Calculated properties

We ran HSE06 on Sr₃Ba₃P₃ICl₂ (Cm, monoclinic) (-2.4% (001) biaxial strain) and found that its computed lowest direct bandgap is 2.079 eV, its energy difference ΔE with respect to the unstrained lattice is 7.972 meV per atom and its mean in-plane stress (negative in compression) is -1.568 GPa. We ran HSE06 on GaInPd₂ (Fm-3m, cubic) (lattice parameters set to Pd₂InAl values) and found that its computed VBM–CBM gap is 0.00 eV. We ran B3PW91 on GaBNAs (P-6m2) (+1% biaxial strain in the (0001) plane) and found that its computed lowest direct bandgap is 1.081 eV. When hexagonal CdTe ([0001] axis strained by +1%, remaining dimensions unchanged) is calculated with HSE06, the computed lowest direct bandgap is 1.484 eV, the energy difference ΔE with respect to the unstrained lattice is 0.753 meV per atom and the axial stress under uniaxial loading (tensile positive) is 0.677 GPa. When CdTe (wurtzite, P63mc) is measured, the band gap is 1.53 eV (nanostructure, micro-photoluminescence). When Pb₄GeS₄Se (R3m, rhombohedral) (lattice parameters set to Pb₄SnS₄Se values) is calculated with PBEsol, the lowest Γ-point phonon frequency excluding acoustic modes (imaginary reported as negative) is -51.06 cm-1. When FeInAl2 (I4/mmm) is calculated with PBEsol+SOC, the net spin moment is 0.10 μB/atom. We ran PET-OMat-S (machine-learned potential) on Cs2PuCl6 (P-3m1) (+2.4% biaxial strain in the (11-20) plane, other dimensions held) (remark: without LO-TO splitting) and found that its maximum zone-center phonon frequency (no LO-TO splitting) is 277 cm-1. We ran r²SCAN on TaScCa₂O₆ (P4/mmm, tetragonal) and found that its volume is 12.9 Å³ per atom. When La2PtNiB2N2 (P-4m2) is calculated with SevenNet-0 (machine-learned potential) (remark: without LO-TO splitting), the maximum zone-center phonon frequency (no LO-TO splitting) is 975 cm-1. When GaZn₂Sc₃ (P4/mmm, tetragonal) is calculated with PBEsol, the C33 is 110.9 GPa, the C44 is 79.14 GPa, the free-carrier plasma energy averaged over all directions is 3.453 eV, the Drude plasma frequency for light polarized in the basal plane is 3.540 eV, the free-carrier plasma energy in the c direction is 3.272 eV and the orientation-averaged ρλ product is 14.78 10⁻¹⁶ Ω m². We ran PBEsol on InLaAgSr (P4mm, tetragonal) (remark: doubtful) and found that its mean Fermi speed is 2.901 10⁵ m/s. We ran r2SCAN+rVV10 on NiIr₂Ti₃Si₃ (P-62m, hexagonal) and found that its ΔEf is -0.82 eV per atom. When GaInS₂Se (Cmc2₁, orthorhombic) is calculated with HSE06+D3(BJ), the me* is 0.20 m₀. We ran HSEsol on LiFe₅ (P4/mmm, tetragonal) and found that its volume is 12.7 Å³ per atom. When Al₃Ir₄W (P4/mmm, tetragonal) (lattice parameters set to WCu₄Al₃ values) is calculated with r²SCAN, the mean distance to the closest neighbouring atom is 2.563 Å and the mean bond length between the Ir site and its 12 nearest neighbours is 2.653 Å. We ran PET-OMAD-S (machine-learned potential) on VIr2Rh (P4/mmm) (-1% biaxial strain in the (110) plane) and found that its lowest Γ-point phonon frequency excluding acoustic modes (imaginary reported as negative) is 128.4 cm-1. We ran PBEsol on Ir₂Si (Fm-3m, cubic) and found that its C44 is 45.02 GPa, its free-carrier plasma energy averaged over all directions is 9.111 eV, its orientation-averaged ρλ product is 5.079 10⁻¹⁶ Ω m², its Poisson's ratio (Hill) is 0.377, its speed of sound (longitudinal, polycrystalline) is 4.900 km s⁻¹ and its polycrystalline transverse sound velocity is 2.181 km s⁻¹. We ran r²SCAN on TiZr₇N₄ (Imm2, orthorhombic) and found that its density is 6.557 g cm⁻³, its mean distance to the closest neighbouring atom is 2.207 Å, its unit-cell parameter a is 6.542 Å, its b lattice parameter is 7.659 Å, its lattice constant c is 7.506 Å and its mean interatomic distance between zirconium and its 3 nearest neighbouring atoms is 2.265 Å. We ran PBEsol on ZrNiSi (P63mc) and found that its mean density of states in a window of roughly ±0.2 eV centred on EF is 0.262 states/eV per atom, its Voigt–Reuss–Hill shear modulus is 97.83 GPa, its polycrystalline Young's modulus (Hill) is 245.8 GPa, its C11 is 300.1 GPa, its C12 is 109.8 GPa and its C13 is 115.9 GPa. We ran HSEsol on Pd₂Ti₂GeSi (R3m, rhombohedral) (-1.2% (0001) biaxial strain) and found that its computed VBM–CBM gap is 1.01 eV. We ran LDA on RuSi (P4/nmm) (on the lattice of PtSi) and found that its net spin moment is 0.00 μB/atom. When Ga5Al3N6As2 (P3m1) is calculated with MACE-MPA-0 (machine-learned potential), the C44 is 41.57 GPa, the Poisson's ratio (Hill) is 0.306, the speed of sound (longitudinal, polycrystalline) is 5.872 km s⁻¹, the polycrystalline transverse sound velocity is 3.105 km s⁻¹ and the Debye temperature from elastic wave velocities is 432.1 K. We ran r²SCAN on CuAgMo₃Ti₃ (R3, rhombohedral) and found that its volume is 15.5 Å³ per atom. When Al₃InSc₂As₆ (Pm, monoclinic) is calculated with PET-OMat-S (machine-learned potential), the ΔEf is -0.49 eV per atom.